Computed values

| formula | symmetry | functional | atomic volume [Å³ per atom] | experiment |
|---|---|---|---|---|
| MgIn2Se4 | Fd-3m | GGA-PBEsol | 26 | - |
| HfO2 | Pbca | GGA-PBEsol | 13 | volume = 11.04 Å³/atom (diffraction) |